DFT results

| crystal | space group | system | functional | volume [Å3/atom] | expt. |
|---|---|---|---|---|---|
| Li6Mn15O32 | P-1 | - | r²SCAN+U | 10.2 | - |
| Bi2MnSe4 | R-3m | - | r²SCAN+rVV10 | 26.4 | - |
| Cd5TeS4 | I-4 | - | r²SCAN | 27.1 | - |
| Ba2OTe | P4/nmm | - | HSE | 37.3 | volume = 31.49 Å³/atom (200 K, diffraction) |
| SrIn2O4 | P6322 | - | r²SCAN | 18.0 | SrIn2O4 (Pnma): volume = 13.10 Å³/atom (diffraction) |
| Y4BeI5 | C2/m | - | r²SCAN | 33.4 | - |
| CdI2-type IrTe2 | - | - | r²SCAN+rVV10 | 24.4 | IrTe2 (C2): volume = 23.77 Å³/atom (100 K, diffraction) |
| Y4Sb3Se | Cmmm | - | r²SCAN | 28.5 | - |
| Ti2GeC MAX phase | P63/mmc | - | r²SCAN | 13.3 | - |
| ScAu2Al | Fm-3m | - | r²SCAN | 17.6 | - |
| SnGeSi2 | I-42d | - | r²SCAN | 24.1 | - |
| BaSnF6 | R-3 | - | r²SCAN | 14.6 | - |
| MnSc7W12O48 | P1 | - | PBE0 | 18.4 | - |
| cubic perovskite SrNbO3 | - | - | r²SCAN | 13.2 | SrNbO3 (Pnma): volume = 13.07 Å³/atom (diffraction) |
| AgInSe2 | R-3m | - | r²SCAN+rVV10 | 22.2 | AgInSe2 (I-42d): volume = 27.00 Å³/atom (diffraction) |
| VCr2B4 | Immm | spin-restricted | r²SCAN | 8.0 | - |
| Zn2HfO4 | P4122 | - | r²SCAN | 11.7 | - |
| Cu7Ag2 | I4/mmm | - | r²SCAN | 12.8 | - |
| CdAlAsTe | R3m | - | r²SCAN | 28.2 | - |
| Ca47MoSn16O16 | I4/mmm | - | r²SCAN | 22.2 | - |
| La8MgGa7O24 | P-1 | - | HSE | 11.9 | - |
| La2NiIr2 | Immm | - | r²SCAN | 21.0 | - |
| Ag2BeSnTe4 | I-42m | - | r²SCAN+rVV10 | 29.9 | - |
| GdO(NO2) | Aem2 | - | r²SCAN+rVV10 | 13.0 | - |